Q: What does r2SCAN give for Cd3Se2Te (Cmc2_1, #36) (-3.6% axial strain in the [100] direction)?
A: The volume is 30.5 Å³/atom.

Task: estimate the PET-OMat-S (machine-learned potential) result for CoFe6Pt (P4/mmm, #123) ((001)-plane biaxial strain: +3%).
Answer: volume 12.6 Å³/atom

Task: estimate the PET-OMat-S (machine-learned potential) result for AuZr2 (I4/mmm, #139).
Answer: volume 21.3 Å³/atom
Experimentally, AuZr2 (I4/mmm) has a volume of 20.52 Å³/atom (diffraction).

Q: What does PBE give for ordered CdSe0.5Te0.5 (P-4m2, #115)?
A: The volume is 32.6 Å³/atom.

Q: What does LDA give for ordered Si0.5Ge0.3Sn0.2 (R3m, #160) (+2.4% axial strain in the [0001] direction)?
A: The volume is 23.0 Å³/atom.

Task: estimate the PET-MAD-S 1.6 (machine-learned potential) result for Li4OS3Zr (Cmc2_1, #36) (+0.8% axial strain in the [100] direction).
Answer: volume 17.6 Å³/atom

Task: estimate the PBEsol result for ordered In0.5Al0.5Sb (P3m1, #156).
Answer: volume 31.8 Å³/atom

Task: estimate the PBE result for cubic Ba2BiTaO6 (Fm-3m).
Answer: volume 16.3 Å³/atom